In the lab, PtCu3 (Pm-3m) shows a formation enthalpy of -0.112 eV per atom. When PtCu3 [P4/nmm] is calculated with r²SCAN, the heat of formation is 0.0 eV per atom.

We ran GGA-PBEsol on intermetallic LaFeGa₃ [I4mm, No. 107] and found that its heat of formation is -0.4 eV per atom.

We ran r²SCAN on PAs₃Te₆ [P2₁/m, No. 11] and found that its avg. NN distance at the P site (6 neighbors) is 3.026 Å.

We ran vdW-DF-cx on AgNiRhCl6 [P-31m] and found that its magnetic moment is 0.2 μ_B/atom.